Calculated properties

[an independent-particle absorption spectrum (r2SCAN, shifted to HSE06's gap)] monoclinic BaS₃Sb (space group P2₁/c, #14): birefringence value (Δn) at λ = 589 nm = 0.108, refractive index at a wavelength of 589 nm = 2.46, calculated blueshift of the optical absorption onset from the electronic band gap = 0.08 eV
[HSE] 3R-silver ferrite: calculated bandgap = 2.37 eV; vs experimental value: optical gap = 1.82 eV (3-layer polytype, powder, diffuse reflectance)
[r²SCAN] orthorhombic AlLa₂RuSi (space group Imm2, #44): mean atomic volume = 22.4 Å^3/atom
[r²SCAN] rhombohedral BiF₆Sc (space group R-3, #148): volumetric mass density = 4.35 g/cc, energy relative to competing phases = 60 meV atom⁻¹, cohesive energy per atom = 4.82 eV atom⁻¹
[GGA-PBEsol] cubic Bi₂Pd (space group Pa-3, #205): logarithmic average phonon frequency ω_log = 6.9 meV, clean-limit London penetration depth = 61 nm, ξ_clean = 1987 nm, λ × mean-squared phonon energy = 40 meV²
[r2SCAN+rVV10] orthorhombic CsRaSb (space group Pnma, #62): total magnetic moment per atom = 0.00 μB/atom
[r²SCAN] tetragonal CoCu (space group P4/mmm, #123): total magnetic moment per atom = 0.94 μB/atom
[a constant relaxation time in r2SCAN with spin-orbit coupling] tetragonal AuPS₄Zn (space group I-4, #82), temperature: 300, doping: 19: n-type Seebeck coefficient S (10¹⁹ cm⁻³, 300 K, CRTA) = -156 μV K⁻¹, p-type Seebeck coefficient S (10¹⁹ cm⁻³, 300 K, CRTA) = 444 μV K⁻¹